First-principles data

MoRh2 in Pnma, Pt substituting for Rh (site 1 of 2), 1 in 16 / r2SCAN / lattice parameter a 4.752 Å / b 4.351 Å / c 8.274 Å / ⟨dNN⟩ (dopant site, 12-fold coordination) 2.739 Å / ΔV/V (per-atom volumes) 0.418 %
intermetallic Ti₂WRu in P4/mmm, point defect Pd_Ru, 10% Pd doping / r2SCAN / lattice parameter a 3.095 Å / c 6.339 Å / ⟨dNN⟩ (dopant site, 8-fold coordination) 2.717 Å / ΔV/V (per-atom volumes) 0.311 %
intermetallic Y₂AgGa₉ in P4/mmm / r2SCAN / lattice parameter a 4.211 Å / c 12.62 Å
rock-salt scandium(III) nitride, point defect Zr_Sc, 1 out of 16 / r2SCAN / lattice parameter a 4.513 Å / ⟨dNN⟩ (dopant site, 6-fold coordination) 2.238 Å / ΔV/V (per-atom volumes) 0.217 %
yttrium scandium oxide (Y₂Sc₄O₉) in Cm / HSE06 / lattice parameter a 13.52 Å / b 3.279 Å / c 8.166 Å
Li2Ag2TiS4 in I-42m, Zr substituting for Ti, 1 in 4 / HSE06 / lattice parameter a 5.983 Å / c 10.92 Å / ⟨dNN⟩ (dopant site, 4-fold coordination) 2.403 Å / ΔV/V (per-atom volumes) 1.588 %
intermetallic Ag₄Al₇ in P1, point defect Zn_Ag (site 2 of 4), 1 out of 12 / r2SCAN / lattice parameter a 3.990 Å / b 6.440 Å / c 7.473 Å / ⟨dNN⟩ (dopant site, 12-fold coordination) 2.835 Å / ΔV/V (per-atom volumes) -0.444 %
intermetallic Y₃ScPt₁₂ in P4/mmm, point defect Zr_Y (site 2 of 2), 1 out of 6 / r2SCAN / lattice parameter a 4.063 Å / c 16.22 Å / ⟨dNN⟩ (dopant site, 12-fold coordination) 2.851 Å / ΔV/V (per-atom volumes) -0.763 %
HfNi2Si2 in I4/mmm, Pd substituting for Si, 5.56% Pd / r2SCAN / lattice parameter a 3.733 Å / c 9.665 Å / ⟨dNN⟩ (dopant site, 5-fold coordination) 2.421 Å / ΔV/V (per-atom volumes) 0.933 %
Si₇C₅ in Pm / r2SCAN / lattice parameter a 5.218 Å / b 2.951 Å / c 9.157 Å
In₃P₂As in Pm / r2SCAN / lattice parameter a 7.314 Å / b 4.225 Å / c 10.34 Å / cell angle beta (conventional cell) 90.04 degrees
TaNbW14 in Cmmm / r2SCAN / lattice parameter a 6.359 Å / b 9.023 Å / c 8.987 Å
Y2IrPd3Ga4 in P-4m2 / r2SCAN / lattice parameter a 4.171 Å / c 10.43 Å
ScHf5N5 in P-1, S substituting for N (site 1 of 3), 1 in 15 / r2SCAN / lattice parameter a 4.573 Å / b 5.597 Å / c 6.408 Å / ⟨dNN⟩ (dopant site, 6-fold coordination) 2.434 Å / ΔV/V (per-atom volumes) 2.844 %
magnesium scandium sulfide (MgSc₃S) in Pm3̄m / r2SCAN / lattice parameter a 4.871 Å
francium thallium chloride (FrTlCl₃), (110) thin film, thickness: approx. 8 Å / PBEsol / lattice parameter a 7.826 Å / b 11.07 Å / mean NN distance 2.803 Å / out-of-plane distance between the outermost atoms 6.741 Å
alpha-trizinc divanadate, point defect H_O (4-fold site), 1 out of 16 / PBEsol / lattice parameter a 6.047 Å / b 11.68 Å / c 8.159 Å / ⟨dNN⟩ (dopant site, 4-fold coordination) 2.097 Å / ΔV/V (per-atom volumes) 0.490 %
barium iridium nickel arsenide (BaIrNiAs₂) in I4̄m2 / r2SCAN / lattice parameter a 4.053 Å / c 12.74 Å
Sn₃Sb₂Se₆ in P3̄1m, point defect Al_Sn (site 2 of 2), 1 out of 9 / r2SCAN / lattice parameter a 6.996 Å / c 7.525 Å / ⟨dNN⟩ (dopant site, 6-fold coordination) 2.639 Å / ΔV/V (per-atom volumes) 0.055 %
intermetallic HfNi₁₂Al₃ in P4/mmm, point defect Ag_Ni (site 3 of 5), 4.17% Ag doping / PBEsol / lattice parameter a 3.612 Å / c 14.09 Å / ⟨dNN⟩ (dopant site, 12-fold coordination) 2.564 Å / ΔV/V (per-atom volumes) 1.822 %
Hf6N2O in P-31m / r2SCAN / lattice parameter a 5.574 Å / c 5.112 Å
strontium metasilicate in P1̄, point defect Y_Sr (site 3 of 3), 1 out of 6 / r2SCAN / lattice parameter a 6.958 Å / b 6.962 Å / c 9.661 Å / ⟨dNN⟩ (dopant site, 6-fold coordination) 2.410 Å / ΔV/V (per-atom volumes) -0.706 %
Al₃GaN₂Sb₂ in Cmm2, point defect S_Sb, 1 out of 8 / r2SCAN / lattice parameter a 6.387 Å / b 8.231 Å / c 5.558 Å / ⟨dNN⟩ (dopant site, 5-fold coordination) 2.615 Å / ΔV/V (per-atom volumes) -3.299 %
scandium zirconium titanium phosphide (Sc₂Zr₃Ti₃P₄) in Pmm2 / r2SCAN / lattice parameter a 3.756 Å / b 3.763 Å / c 14.52 Å / ρ 5.106 g/cm³ / mean NN distance 2.667 Å / mean interatomic distance between zirconium and its 5 nearest neighbouring atoms 2.694 Å
Lu2Ru2O7 in Fd-3m, Pb substituting for Ru, 1 in 8 / r2SCAN / lattice parameter a 10.12 Å / ⟨dNN⟩ (dopant site, 6-fold coordination) 2.135 Å / ΔV/V (per-atom volumes) 1.919 %
mercury zinc telluride (HgZn₅Te₆) in P3m1 / r2SCAN / lattice parameter a 4.372 Å / c 21.49 Å
Bi₂Sr₂O₂Se₃ in C2/m, point defect As_Se (10-fold site), 1 out of 9 / r2SCAN / lattice parameter a 13.58 Å / b 4.083 Å / c 9.608 Å / ⟨dNN⟩ (dopant site, 10-fold coordination) 3.225 Å / ΔV/V (per-atom volumes) -0.443 %
dimagnesium tricarbide in Pnnm / r2SCAN / lattice parameter a 5.259 Å / b 6.392 Å / c 3.711 Å [measured: a = 5.279 Å (powder X-ray diffraction, on the paper's own axes)]
hafnium oxide (Hf₄O₅) in I4/m / r2SCAN / lattice parameter a 6.966 Å / c 4.365 Å / ρ 12.45 g/cm³ / mean NN distance 2.154 Å / mean interatomic distance between oxygen and its 4 nearest neighbouring atoms 2.211 Å
intermetallic IrAl₃ in P6₃/mmc, point defect Sn_Ir, 25% Sn doping / PBEsol / lattice parameter a 4.254 Å / c 8.603 Å / ⟨dNN⟩ (dopant site, 11-fold coordination) 3.202 Å / ΔV/V (per-atom volumes) 10.49 %
Cd3HgS2Te2 in R3m, I substituting for Te (next to 1 Cd and 3 Hg), 1 in 8 / r2SCAN / lattice parameter a 4.409 Å / c 43.65 Å / ⟨dNN⟩ (dopant site, 4-fold coordination) 3.094 Å / ΔV/V (per-atom volumes) 1.444 %
lead monotelluride in Cmcm, point defect Cl_Te, 1 out of 16 / PBEsol / lattice parameter a 4.441 Å / b 7.709 Å / c 7.836 Å / ⟨dNN⟩ (dopant site, 6-fold coordination) 3.228 Å / ΔV/V (per-atom volumes) -0.558 %